DFT results

rhombohedral Zn5S2Se2Te in R3m by SG4 => V/N 22 Å³ per atom
Ga2Al5As2Sb5 in R3m, +2.4% uniaxial strain along [0001], other dimensions held by HSE06 => lowest zone-centre optic mode frequency (negative when imaginary) 31.42 cm⁻¹
tetragonal Ti2Si in I4/mcm by WC => near-Fermi-level density of states (DOS, window half-width ≈ 0.2 eV) 0.515 states/eV per atom
orthorhombic Si4C3Ge in Pmm2, biaxially strained by +2% in the (001) plane, cell otherwise fixed by GGA-PBEsol (remark: without LO-TO splitting) => highest optical phonon frequency at Γ 760 cm⁻¹
Li2CdGeSe2Te2 in C2 by AM05 => calculated minimum direct energy gap 1.078 eV
hexagonal barium aluminum oxide in P6322 by SevenNet-0 (machine-learned potential) => V/N 15 Å³ per atom; vs observed: volume 14.82 Å³/atom (diffraction)
TiZrGe in I4/mmm by GGA-PBEsol => ab-plane ρ × λ 11.81 10⁻¹⁶ Ω m², ρλ product along [001] 20.76 10⁻¹⁶ Ω m², Poisson's ratio (Hill) 0.314
cubic TaAuCuZn in F-43m by PET-OMat-S (machine-learned potential) (remark: without LO-TO splitting) => highest optical phonon frequency at Γ 153 cm⁻¹